GGA-PBEsol run on Ga7AlN8 (No. 8), P-for-N substitution (P_{N}) (site 2 of 6), on 1 of 24 sublattice sites finished: substitution energy = 2.3 eV
PET-OMat-S (machine-learned potential) run on SrCdAlSi2 (No. 156), (11-20)-oriented surface, film thickness 4.3 Å finished: E_surf = 0.6 J/m^2
HSE06@PBE run on fluorite-type MgF2 (No. 225) finished: computed VBM–CBM gap = 8.7 eV [measured: MgF2 (P42/mnm): band gap 12.4 eV (reflectance)]
r2SCAN meta-GGA run on La2Ni2Ga3Al (Cmmm), (100) surface, 4.2 Å film finished: density of states within about 0.2 eV of the Fermi energy = 0.975 states/eV per atom
rev-vdW-DF2 run on Hf2W2N5 (No. 12) finished: density of states within about 0.2 eV of the Fermi energy = 0.206 states/eV per atom
rev-vdW-DF2 run on CuSnO2 (No. 99), nanosheet, thickness of 2 layers (remark: doubtful) finished: density of states within about 0.2 eV of the Fermi energy = 0.278 states/eV per atom
PET-MAD-S 1.6 (machine-learned potential) run on In2GaAsSb2 (P3m1), Si substituting for Sb (next to 1 Ga and 3 In), 1 in 12 finished: substitution energy = 0.8 eV
MACE-MPA-0 (machine-learned potential) run on Cd2Zn2SnGeO8 (No. 25) finished: volume = 13 Å3/atom
PBE+D3(BJ) run on tetradymite-type Bi2Te2Se, nanosheet, thickness of 2 layers finished: cleavage energy = 0.4 J/m^2
GGA-PBEsol run on Fe2Co3Ga (No. 123), neutral antisite Ga on the Fe sublattice (Ga_{Fe}), 24 atoms per supercell finished: density of states within about 0.4 eV of the Fermi energy = 0.578 states/eV per atom, spin polarisation of the electronic states near the Fermi level = -26.81 %, total spin moment per cell = 33.99 μB, maximum atom-resolved spin moment = 2.736 μB
GGA-PBE run on Ca4InBi (P4mm), Sc substituting for Ca (next to 1 Bi, 8 Ca and 4 In), 1 in 16 finished: substitution energy = 0.9 eV
GGA-PBE run on TiSi (No. 65) finished: a-axis lattice constant = 3.655 Å, b-axis lattice constant = 4.193 Å, lattice parameter c = 3.810 Å, ρ_calc = 4.320 g/cm^3, mean distance to the closest neighbouring atom = 2.640 Å, minimum interatomic distance = 2.640 Å [measured: TiSi (orthorhombic, Pnma): density 4.34 g/cm³ (printed as specific gravity)]
AM05 run on Au3Ag3Sn2 (No. 38), In-for-Au substitution (In_{Au}) (site 2 of 2), on 1 of 12 sublattice sites (remark: doubtful: it includes the strain energy of another functional's geometry) finished: substitution energy = 0.3 eV
GGA-PBEsol run on Sr2CaMgF8 (No. 139) finished: m_e* = 0.56 mₑ
r2SCAN meta-GGA run on Al5P3As2 (No. 160) finished: computed direct band gap = 2.709 eV
GGA-PBEsol run on Bi2Sb2SeTe5, neutral Te vacancy defect (Vac_{Te}) (next to 2 Bi and 1 Sb) in a sheet, relative to the pure elements, supercell of 20 atoms finished: defect formation energy = 1.2 eV
GGA-PBEsol run on W4Mo3N7 (P-6m2) finished: ΔH_f = -0.4 eV per atom
r2SCAN meta-GGA run on Pb2GeSi5 (No. 35), Al-for-Pb substitution (Al_{Pb}), 25% Al-doped finished: a-axis lattice constant = 7.939 Å, b-axis lattice constant = 8.107 Å, lattice parameter c = 5.934 Å, average distance from the dopant site to its 4 nearest neighbors = 2.472 Å, lattice volume change on a per-atom basis = -3.300 %
GGA-PBEsol run on HfZr (No. 187), (11-20)-oriented surface, film thickness 8.0 Å (remark: doubtful) finished: density of states within about 0.2 eV of the Fermi energy = 0.966 states/eV per atom
optB86b-vdW run on SnPb5O8 (No. 94) (remark: doubtful) finished: direction-averaged hole mass m_h (harmonic mean) = 1.175 mₑ
GGA-PBE run on HfZrSi2O8 (I-4m2) (remark: doubtful: it includes the strain energy of another functional's geometry) finished: energy relative to the composition-weighted average of HfSiO4 and ZrSiO4 in their I41/amd forms = 0.007 meV per atom
DFT-LDA run on ZrSiO4 (No. 141), (1 1 0)-oriented surface, film thickness 9.3 Å finished: EA = 3.7 eV
DFT-LDA run on Bi3V3N8 (No. 6), neutral native vanadium interstitial, 28 atoms per supercell finished: computed electronic gap between occupied and empty levels = 0.000 eV
GGA-PBEsol run on bcc Fe (Im-3m), (111) surface, 8.1 Å film finished: work function φ = 4.0 eV [measured: work function 4.81 eV ((111) face)]
GGA-PBEsol run on AuAg3 (No. 194) finished: ΔH_f = 0.0 eV per atom
HSE06@PBE run on K3NbO8 (No. 121) finished: computed widest DOS gap near the Fermi level E_F = 5.158 eV, computed electronic gap between occupied and empty levels = 5.158 eV
DFT-LDA run on BP (P-6m2), sheet, 4 layers finished: cleavage energy = 0.2 J/m^2
PBE+D3 run on Hg2SeTe (No. 160), (11-20)-oriented surface, film thickness 6.7 Å (remark: doubtful: it includes the strain energy of another functional's geometry) finished: E_surf = 0.4 J/m^2
HSE06@PBE run on InGa2P3 (No. 156), (11-20)-oriented surface, film thickness 3.9 Å finished: ionisation energy = 6.0 eV
HSE06@PBE run on Ga2SeS (No. 160), nanosheet, thickness of 3 layers finished: computed VBM–CBM gap = 2.1 eV
DFT-LDA run on CaMoS2Cl (I-4m2) finished: a-axis lattice constant = 3.822 Å, lattice parameter c = 15.58 Å, ρ_calc = 3.437 g/cm^3, mean distance to the closest neighbouring atom = 2.435 Å, minimum interatomic distance = 2.261 Å
GGA-PBE run on Ni3InBi (No. 187), neutral antisite Ni on the In sublattice (Ni_{In}), 30 atoms per supercell finished: density of states within about 0.4 eV of the Fermi energy = 0.862 states/eV per atom, spin polarisation of the electronic states near the Fermi level = -5.91 %, total spin moment per cell = 0.666 μB, maximum atom-resolved spin moment = 0.367 μB